Computed values

We ran PET-OMat-S (machine-learned potential) on PdMn [P-3m1] and found that its cell volume per atom is 13 A^3/atom. Measurements on PdMn (P4/mmm) find a volume of 14.84 Å³/atom (diffraction). We ran PET-OMAD-S (machine-learned potential) on HfTi2SnS8 [C2/m] and found that its cell volume per atom is 21 A^3/atom. We ran DFT-PBEsol on SnGeTe2 [P4/mmm] and found that its cell volume per atom is 28 A^3/atom. When ordered Mg0.5Zn0.5O [Cmmm] is calculated with rigid-ion Morse (force field), the cell volume per atom is 12 A^3/atom. When W2CrAlN2 [P4mm] (-0.5% biaxial strain in the (001) plane) is calculated with SevenNet-0 (machine-learned potential) (remark: doubtful: it relaxed to a cell whose proportions differ from the given one's by over 8%), the cell volume per atom is 11 A^3/atom. When Zr4In2BO [P-3m1] is calculated with DFT-PBEsol, the cell volume per atom is 18 A^3/atom. When rock-salt YN [Fm-3m] (+0.8% biaxial strain in the (001) plane) is calculated with DFT (LDA), the cell volume per atom is 14 A^3/atom. When unstrained YN (Fm-3m) is measured, the volume is 14.65 Å³/atom (diffraction). We ran DFT-PBE on c-silicon (at 3 GPa) and found that its cell volume per atom is 20 A^3/atom. Experiment gives Si (Fd-3m) at ambient pressure a volume of 20.02 Å³/atom (diffraction).